Simulation summary

* tetragonal Rb₂Cs₃Br₂I₃ (I4/mmm, tetragonal), [001] axis strained uniaxially by +2.4%: PET-OMAD-S (machine-learned potential) E_strain 1.955 meV per atom, applied uniaxial stress (σ > 0 for tension) 0.494 GPa
* Co4HfVSi4 (Cmmm): PET-OMat-S (machine-learned potential) softest optical mode frequency at q = 0 (negative if unstable) 87.31 cm^-1
* tetragonal PbZrO₃ (PZO) (P4mm, tetragonal): AM05 calculated band gap 2.2 eV
* orthorhombic VHf₂IrO₈ (Cmm2, orthorhombic): DFT-LDA density of states N(E) averaged over approximately EF ± 0.4 eV 0.200 states/eV per atom
* orthorhombic Ni₃CoSi₈ (Pmmm, orthorhombic), under biaxial strain of +2% in the (001) plane, other dimensions fixed: DFT (PBE) density of states N(E) averaged over approximately EF ± 0.4 eV 0.241 states/eV per atom, E_strain 10.85 meV per atom, average in-plane stress (tensile positive) 6.400 GPa
* trigonal Al₃InP₂As₂ (P3m1, trigonal), with the lattice vectors of GaAl₃P₂As₂: DFT (PBEsol) reciprocal of the direction-averaged inverse hole effective mass 0.276 m₀
* monoclinic SbTaBr₈ (P2/m, monoclinic): DFT-LDA calculated minimum vertical band gap 0.380 eV
* HgSiNP (P3m1): rSCAN mean atomic volume 17 A^3/atom
* hexagonal WS₂ (tungsten disulphide) (P6₃/mmc, hexagonal), biaxially strained by +1.5% in the (0001) plane: PET-MAD-S 1.6+D3(BJ) (machine-learned potential) mean atomic volume 18 A^3/atom [expt.: unstrained WS2 (P63/mmc): volume = 17.68 Å³/atom (diffraction)]
* trigonal GeSi₅C₆ (P3m1, trigonal), with the lattice vectors of SnSi₅C₆: GFN1-xTB (tight binding) electron effective mass m* 0.71 m₀
* beta-cristobalite silicon dioxide (Fd3̄m, cubic), [001] axis strained uniaxially by +1.2%: r2SCAN meta-GGA E_strain 0.642 meV per atom, applied uniaxial stress (σ > 0 for tension) 1.090 GPa
* Zr2N2O (I4/mmm): DFT (PBE) polycrystalline shear modulus in the Voigt-Reuss-Hill approximation 38.86 GPa, Hill-averaged Young's modulus 107.2 GPa, highest Γ-point phonon frequency of the simulation cell 800.7 cm^-1, νH 0.380, polycrystalline longitudinal elastic wave velocity vl 6.919 km s⁻¹, S-wave velocity of the polycrystalline material 3.048 km s⁻¹
* rhombohedral Tl₃AsSe₃ (thallium arsenic selenide) (R3m, rhombohedral): revPBE reciprocal of the direction-averaged inverse hole effective mass 0.417 m₀
* MoCl₃ (molybdenum trichloride), two-dimensional (2D) nanosheet: HSE06@PBE (remark: not the ground state) net magnetic moment μ 0.2 μB per atom
* monoclinic ZrS₃ (zirconium trisulfide) (P2₁/m, monoclinic), biaxially strained by +2% in the (001) plane: r2SCAN+D3(BJ) mean atomic volume 21 A^3/atom
* trigonal MoWS₃Te (P3m1, trigonal), biaxially strained by +1.5% in the (0001) plane: PBE+D3(BJ) strain perpendicular to the (0001) plane -0.627 %
* LaInGa (P-6m2), +1.5% biaxial strain in the (10-10) plane: PET-OMat-S (machine-learned potential) mean atomic volume 28 A^3/atom
* rhombohedral Pb₂SeTe (R3̄m, rhombohedral): r2SCAN meta-GGA crystallographic density Dx 8.035 g/cm^3, mean NN distance 3.145 Å, unit-cell edge length a 4.495 Å, length of lattice vector c 22.00 Å, ⟨d⟩ from the Pb site to its 6 NNs 3.179 Å
* trigonal Al₄B₂N₃Sb₃ (P3m1, trigonal): rev-vdW-DF2 mean atomic volume 16 A^3/atom
* AlCu (R-3m), +1.2% uniaxial strain along [0001]: DFT (PBEsol) mean atomic volume 13 A^3/atom [expt.: unstrained AlCu (C2/m): volume = 14.03 Å³/atom (diffraction)]
* trigonal Cu₃TaTi₂ (P3m1, trigonal): EAM (force field) softest optical mode frequency at q = 0 (negative if unstable) 35.47 cm^-1
* rhombohedral PtCo₃Si₄ (R3, rhombohedral): DFT (PBE) elastic stiffness c33 351.8 GPa, elastic stiffness c44 78.31 GPa
* CuPt-ordered Ga₂PAs: DFT (PBEsol) calculated minimum vertical band gap 0.782 eV [expt.: GaP0.5As0.5 (alloy, F-43m): smallest direct gap = 2.04 eV (polycrystal, 1e+17 carriers per cm³, 300 K, electroreflectance)]
* cubic perovskite LAO, under biaxial strain of +2% in the (111) plane, other dimensions fixed: PET-OMat-S (machine-learned potential) softest optical mode frequency at q = 0 (negative if unstable) 92.25 cm^-1